Computed values

1. rock salt europium monoxide: PBE+U magnetic moment per atom 3.50 Bohr magnetons per atom; vs observed: saturation moment per atom = 3.4 μB (ground state)
2. Hf1 S4 V1 (#10): PBE+D3(BJ) magnetic moment per atom 0.17 Bohr magnetons per atom
3. Fe1 Mn1 Ni1 (110) surface (#47), 8.0 Å film: r2SCAN meta-GGA magnetic moment per atom 2.25 Bohr magnetons per atom
4. FeNiB (Fmmm), (110) surface, 7.1 Å film: r2SCAN meta-GGA magnetic moment per atom 0.89 Bohr magnetons per atom
5. rutile CrO2 (P42/mnm), (100) surface, 8.8 Å film: DFT (PBE) magnetic moment per atom 0.67 Bohr magnetons per atom
6. α-iron (111) surface, 5.6 Å film: DFT (PBEsol) magnetic moment per atom 2.37 Bohr magnetons per atom
7. Co2 Pd1 (11-20) surface (#164), 6.6 Å film: DFT (PBE) magnetic moment per atom 1.36 Bohr magnetons per atom
8. L10 NiFe (110) surface (#123), 7.0 Å film: DFT (PBEsol) magnetic moment per atom 1.67 Bohr magnetons per atom
9. B1 chromium nitride: DFT (PBEsol) (remark: not the ground state) magnetic moment per atom 0.93 Bohr magnetons per atom
10. Heusler TiCo2Mn (110) surface, 4.1 Å film: r2SCAN meta-GGA (remark: doubtful) magnetic moment per atom 1.25 Bohr magnetons per atom
11. As1 Co3 Mn3 Sb2 (#189): DFT-LDA magnetic moment per atom 1.05 Bohr magnetons per atom
12. O'3-sodium nickel oxide (100) surface, 10.0 Å film: vdW-DF-cx magnetic moment per atom 0.25 Bohr magnetons per atom
13. Co3 H4 Ni1 (#221): LDA (VWN) magnetic moment per atom 0.42 Bohr magnetons per atom
14. Co1 Cu1 (11-20) surface (#187), 12.3 Å film: DFT (PBE) magnetic moment per atom 0.81 Bohr magnetons per atom
15. AgP2VSe6 (C2), sheet, 2 layers: rev-vdW-DF2 magnetic moment per atom 0.20 Bohr magnetons per atom
16. Hf2MnAs2 (Cm): DFT (PBEsol) magnetic moment per atom 0.43 Bohr magnetons per atom
17. Mn3Sn (P63/mmc), (0001) surface, 6.4 Å film: DFT (PBEsol) magnetic moment per atom 1.46 Bohr magnetons per atom
18. Ga1 O3 Ti1 (#161): PBE+U magnetic moment per atom 0.20 Bohr magnetons per atom
19. Mn2 S3 Zn1 (001) surface (#71), 10.7 Å film: DFT (PBEsol) (remark: not the ground state) magnetic moment per atom 1.44 Bohr magnetons per atom
20. Co1 Mn2 Ni1 (110) surface (#123), 6.1 Å film: BLYP magnetic moment per atom 2.03 Bohr magnetons per atom
21. Mn4 Ni7 Pt5 (#35): DFT (PBE) (remark: doubtful) magnetic moment per atom 1.15 Bohr magnetons per atom
22. VTaO4 (Cmmm), (100) surface, 6.6 Å film: DFT (PBE) magnetic moment per atom 0.31 Bohr magnetons per atom
23. BaMnAu2 (P4/mmm), (110) surface, 7.3 Å film: DFT (PBEsol) magnetic moment per atom 1.12 Bohr magnetons per atom
24. Mn1 Pt1 Sb1 (110) surface (#216), 11.0 Å film: DFT (PBE) magnetic moment per atom 1.35 Bohr magnetons per atom
25. Cl5 I1 K2 Re1 (#107): DFT (PBE) magnetic moment per atom 0.33 Bohr magnetons per atom
26. Mg1 Ni2 O3 (10-10) surface (#164), 5.1 Å film: DFT (PBEsol) (remark: doubtful) magnetic moment per atom 0.15 Bohr magnetons per atom
27. Co2Ir7Ag2Cu (Pm): DFT (PBE) magnetic moment per atom 0.33 Bohr magnetons per atom
28. L10 CoPt (#123): DFT (PBE) magnetic moment per atom 1.13 Bohr magnetons per atom; vs observed: net moment = 1.2 μB/atom
29. MnCoPdNi (Pmm2), (110) surface, 8.5 Å film: WC magnetic moment per atom 1.60 Bohr magnetons per atom
30. Mn1 O6 Sr2 Ti1 (#123): rSCAN magnetic moment per atom 0.30 Bohr magnetons per atom
31. L10 NiPt: r2SCAN meta-GGA magnetic moment per atom 0.62 Bohr magnetons per atom; vs observed: Ni0.5Pt0.5 (alloy, Fm-3m): saturation moment per atom = 0.22 μB (average moment per atom)
32. β-cobalt (001) surface, 8.7 Å film: RPBE magnetic moment per atom 1.70 Bohr magnetons per atom